Computed values

| crystal | symmetry | theory | atomic volume [A^3/atom] | experiment |
|---|---|---|---|---|
| LiSbS2 | C2/m, monoclinic | r2SCAN+rVV10 | 22.0 | - |
| B2O3 | Fdd2, orthorhombic | r2SCAN | 12.1 | B2O3 (P3121): volume = 9.05 Å³/atom (diffraction) |
| NaPa3O8 | Pm, monoclinic | r2SCAN+rVV10 | 12.3 | - |
| CdHfN2 | R-3m | r2SCAN | 12.7 | - |
| RhIn2 | P4/mmm | r2SCAN | 21.1 | - |
| Ca3Cu2S2F4 | I4/mmm, tetragonal | optB86b-vdW | 14.5 | - |
| PdGa2Cl6 | Fm-3m, cubic | r2SCAN+rVV10 | 23.6 | - |
| PbPdF4 | I4/mcm, tetragonal | r2SCAN | 15.6 | - |